* rutile tin(IV) oxide, (100) slab, d_slab = 12.1 Å: HSE06 ionization potential 9.2 eV [experimental value: SnO2 (P42/mnm): ionisation energy 7.9 eV]
* ordered Cd0.5Zn0.5S (space group P3m1, trigonal): PBE+U computed widest gap near the Fermi level 1.576 eV, computed gap between filled and empty levels 1.576 eV
* wolframite-type magnesium wolframate, (001) slab, d_slab = 10.0 Å: PBE ionization potential 7.7 eV
* dihafnium sulfide (Hf2S) (space group P63/mmc, hexagonal), P_S, 1-in-8 replacement: MACE-MPA-0 (machine-learned potential) substitution energy 0.7 eV
* Nb1 P1 S1 (space group Immm, orthorhombic), neutral P_i, 30-atom supercell, elemental reference states: r²SCAN defect formation energy 3.8 eV
* RbSbF6 (space group R-3), (11-20) surface, 11.6 Å film: r²SCAN mean distance to the nearest neighbour 2.023 Å, distance between the film's outermost nuclei 10.56 Å, shortest distance between two atoms 1.884 Å
* Ga3PAsSb (space group Imm2), Pb substituting for Ga (next to 2 P and 2 Sb), 6.67% Pb: LDA computed gap between filled and empty levels 0.000 eV
* Ge1 Se1 Sn1 Te1 (space group R3m, rhombohedral): PBE lattice constant a 4.248 Å, lattice constant c 21.75 Å
* ordered Sc0.6Ga0.4N (space group I4/mmm, tetragonal): PBEsol volume 11 Å³ per atom
* Ge2 Li1 N3 (space group Cmc21, orthorhombic), (110) slab, d_slab = 14.3 Å: LDA electron affinity 3.3 eV
* α-GeSe (space group Pnma): HSE06 computed band gap 1.2 eV [experimental value: band gap 1.13 eV (single crystal, room-temperature absorption)]
* Co2 Fe3 (space group R-3m, rhombohedral), (0001) slab, d_slab = 12.3 Å: LDA net moment 2.2 μB per atom
* α-quartz silicon(IV) oxide (space group P3121, trigonal), (0001) slab, d_slab = 9.2 Å: PBE computed band gap 3.6 eV [experimental value: bulk SiO2 (quartz, P3121): band gap 9.0 eV (approximate)]
* Mn3 Sn1 (space group P63/mmc, hexagonal), (0001) slab, d_slab = 6.5 Å: MACE-MPA-0 (machine-learned potential) surface energy 1.2 J/m²
* 2H-CdI2 (space group P-3m1): HSE06@PBE computed smallest direct gap 3.447 eV [experimental value: CdI2 (P63mc): smallest direct gap 3.8 eV (at an unstated temperature, by optical reflectivity, on a single crystal)]
* Mn1 Nb2 Si6 (space group C222, orthorhombic): MACE-MPA-0 (machine-learned potential) lowest optical phonon at the zone centre (negative if imaginary) 143.9 cm⁻¹